Calculated properties

* ThSi₂ (I4/mmm): r2SCAN volume 20.5 Å³ per atom [measured: ThSi2 (P6/mmm): volume 19.35 Å³/atom (diffraction)]
* Cs2Sn2Br3I3 (Cmmm), -0.5% uniaxial strain along [100]: PBEsol volume 42.2 Å³ per atom
* zinc-blende GaP (F4̄3m): LDA volume 19.7 Å³ per atom [measured: volume 20.24 Å³/atom (diffraction)]
* ScCu₂InO₄ (C2/m), biaxial ε∥ = +2.4%, (100) plane: PBEsol volume 13.6 Å³ per atom
* Ga3NAs2 (Imm2): PBE volume 19.5 Å³ per atom
* GeSi3O8 (Immm): PET-OMat-S (machine-learned potential) volume 8.5 Å³ per atom
* hcp Fe (P6₃/mmc), uniaxial strain ε = -3% along [112̄0]: PBE (remark: doubtful) volume 10.0 Å³ per atom [measured: unstrained Fe (Im-3m): volume 11.84 Å³/atom (diffraction)]
* GeZrN2 (R-3m): SevenNet-l3i5 (machine-learned potential) volume 13.5 Å³ per atom
* Ag₉Au₅ (P3m1): PET-OMAD-S (machine-learned potential) volume 16.7 Å³ per atom
* PbSi4C5 (I-4m2): GFN1-xTB (tight binding) volume 12.3 Å³ per atom
* Mg₂AgCd (Fm3̄m), uniaxial strain ε = -1% along [111]: PET-MAD-S 1.6 (machine-learned potential) volume 18.9 Å³ per atom
* ordered Mg₀.₂Zn₀.₈O (Imm2): PBEsol volume 11.8 Å³ per atom
* AuCuMn₂Sb₂ (Cm), uniaxial strain ε = +1% along [001]: MACE-MPA-0 (machine-learned potential) volume 20.9 Å³ per atom
* TaNbO₅ (P2/m), biaxial ε∥ = -2.4%, (001) plane: PBEsol volume 16.6 Å³ per atom
* Hf2TaNbC4 (C2/m): PET-OMat-S (machine-learned potential) volume 11.9 Å³ per atom
* TiRhCu₂Al₈ (P422): SevenNet-0 (machine-learned potential) (remark: doubtful: it relaxed to a cell whose proportions differ from the given one's by over 8%) volume 15.7 Å³ per atom
* K₄AlTaCl₁₂ (R3̄m): PBEsol volume 26.4 Å³ per atom
* ZrHfCN (Cm): CHGNet 0.3.0 (machine-learned potential) volume 12.4 Å³ per atom
* 1T-NbSe2 (P-3m1): rev-vdW-DF2 volume 22.0 Å³ per atom [measured: NbSe2 (P-6m2): volume 21.56 Å³/atom (diffraction)]
* SiO₂ (Fd3̄m): PBEsol+U volume 17.0 Å³ per atom [measured: volume 15.04 Å³/atom (diffraction)]
* 8H-ZnS (P6₃mc): LDA volume 19.0 Å³ per atom [measured: volume 19.71 Å³/atom (8-layer polytype, diffraction)]
* Ag₂In (P6₃/mmc): optB86b-vdW volume 19.0 Å³ per atom
* PbZnTe2 (R-3m): PBE volume 29.3 Å³ per atom
* Ba2FeNbO6 (P4/mmm), +2.4% biaxial strain in the (001) plane: PBEsol volume 13.5 Å³ per atom
* 3R-MoS₂ (R3m), uniaxial strain ε = +1% along [0001]: GFN1-xTB (tight binding) (remark: doubtful: it relaxed to a cell whose proportions differ from the given one's by over 8%) volume 18.0 Å³ per atom [measured: unstrained MoS2 (R3m): volume 17.73 Å³/atom (diffraction)]
* C (Fd-3m): rev-vdW-DF2 volume 5.7 Å³ per atom [measured: volume 5.67 Å³/atom (diffraction)]
* ordered Ge₀.₇₅Si₀.₂₅ (P3m1), biaxial ε∥ = -1.5%, (0001) plane: LDA volume 20.6 Å³ per atom
* hexagonal close-packed Ni, uniaxial strain ε = -0.8% along [11̄00]: MEAM (force field) volume 10.9 Å³ per atom [measured: unstrained Ni (Fm-3m): volume 10.94 Å³/atom (293 K, diffraction)]
* ordered In₀.₈₇₅Al₀.₁₂₅P₀.₇₅Sb₀.₂₅ (Pm): r2SCAN volume 27.2 Å³ per atom
* CuAu-type In₀.₅Ga₀.₅As: PBE volume 26.6 Å³ per atom
* MnB₂ZrO₆ (R3̄): MACE-MPA-0 (machine-learned potential) volume 10.9 Å³ per atom
* ordered In₀.₇₅Al₀.₂₅P₀.₇₅As₀.₂₅ (Aem2), uniaxial strain ε = +0.5% along [010]: PBEsol volume 24.6 Å³ per atom